First-principles data

Bi2AsS in R-3m; optB88-vdW (remark: without LO-TO splitting); highest-frequency Γ mode without LO–TO splitting 165 cm⁻¹
MnSeF in P3m1, +2.25% shear strain between [11-20] and [1-100]; rVV10 (remark: without LO-TO splitting); highest-frequency Γ mode without LO–TO splitting 297 cm⁻¹
RbAuH2I4 in I222, on the lattice of RbAgH2I4; MACE-MPA-0 (machine-learned potential) (remark: without LO-TO splitting); highest-frequency Γ mode without LO–TO splitting 859 cm⁻¹
AuCs3I2 in I4/mmm; r²SCAN (remark: without LO-TO splitting); highest-frequency Γ mode without LO–TO splitting 71 cm⁻¹
CdSrCs2Cl6 in Fm-3m, -1.6% biaxial strain in the (110) plane; r2SCAN+D4 (remark: without LO-TO splitting); highest-frequency Γ mode without LO–TO splitting 297 cm⁻¹
ScAsO3 in R3m, on the lattice of YAsO3; r²SCAN (remark: without LO-TO splitting); highest-frequency Γ mode without LO–TO splitting 660 cm⁻¹
cinnabar-phase CdTe; HISS (remark: without LO-TO splitting); highest-frequency Γ mode without LO–TO splitting 166 cm⁻¹ [experiment: CdTe (F-43m): highest zone-centre phonon = 141 cm⁻¹ (Raman scattering)]
NbW2Ta in C2/m; GGA-PBEsol (remark: without LO-TO splitting); highest-frequency Γ mode without LO–TO splitting 247 cm⁻¹
HfCd2O4 in C2/m; GGA-PBEsol (remark: doubtful: two programs disagree under PBEsol; without LO-TO splitting); highest-frequency Γ mode without LO–TO splitting 665 cm⁻¹
BiMgCaCl in R-3m; PBEsol+D3 (remark: without LO-TO splitting); highest-frequency Γ mode without LO–TO splitting 258 cm⁻¹
K2NiF4-type ZrBa2O4, -1% uniaxial strain along [100]; r²SCAN (remark: without LO-TO splitting); highest-frequency Γ mode without LO–TO splitting 543 cm⁻¹
BaCa4Te5 in I4/mmm, on the lattice of Ca4PbTe5; r²SCAN (remark: without LO-TO splitting); highest-frequency Γ mode without LO–TO splitting 203 cm⁻¹